At the r2SCAN meta-GGA level, monoclinic zirconia shows a calculated minimum direct energy gap of 4.202 eV. In the lab, it shows a smallest direct gap of 5.3 eV (monoclinic, electron energy loss spectroscopy).